Calculated properties

| Crystal | Symmetry | Case | Theory | Remark | Highest optical phonon frequency at Γ [cm-1] | expt. |
|---|---|---|---|---|---|---|
| Ga2InZr6N3 | C2/m, no. 12 | constrained to the Zr6AlGa2N3 lattice | GGA-PBEsol | without LO-TO splitting | 548 | - |
| MgSc2GeO6 | P-3m1 | -0.8% biaxial strain in the (0001) plane | GAM | without LO-TO splitting | 761 | - |
| hcp ruthenium | - | uniaxial strain ε = +1.5% along [11-20] | r²SCAN | without LO-TO splitting | 259 | - |
| HfTiO4 | I4_1/a, no. 88 | - | r²SCAN | without LO-TO splitting | 786 | - |
| Sb2OSe2 | C2/m, no. 12 | - | rVV10 | without LO-TO splitting | 543 | - |
| CoFe4Cr | F-43m, no. 216 | constrained to the CrFe4Pd lattice | GGA-PBEsol | doubtful; without LO-TO splitting | 414 | - |
| AgGaSn2 | P4/mmm | - | HSEsol | without LO-TO splitting | 123 | - |
| silver aluminum sulfide | P3m1, no. 156 | (10-10) biaxial strain, ε∥ = +1%, ε⊥ = 0 | GGA-PBEsol | without LO-TO splitting | 436 | - |
| FeSr2O3 | Immm, no. 71 | - | PET-OMat-S (machine-learned potential) | without LO-TO splitting | 541 | - |
| PdWTi2 | P4/mmm, no. 123 | - | GGA-PBEsol | without LO-TO splitting | 315 | - |
| CsCl-type cobalt monosilicide | Pm-3m, no. 221 | shear strain of +6.75% between the [001] and [110] directions | r²SCAN | without LO-TO splitting | 363 | unstrained CoSi (B20 cubic, P213): highest zone-centre phonon = 423.4 cm⁻¹ (single crystal, 40 K, inelastic neutron scattering) |
| YVS4 | P-1 | - | r²SCAN+D3(BJ) | without LO-TO splitting | 537 | - |
| CoRuTa4 | I422, no. 97 | - | PET-OMat-S (machine-learned potential) | without LO-TO splitting | 289 | - |
| GaLi2O2F | P-3m1, no. 164 | - | GGA-PBEsol | without LO-TO splitting | 625 | - |
| Ge3Sn4 | R3m, no. 160 | - | r²SCAN | without LO-TO splitting | 253 | - |
| CaAgKSeS | P-1, no. 2 | - | GGA-PBEsol | without LO-TO splitting | 346 | - |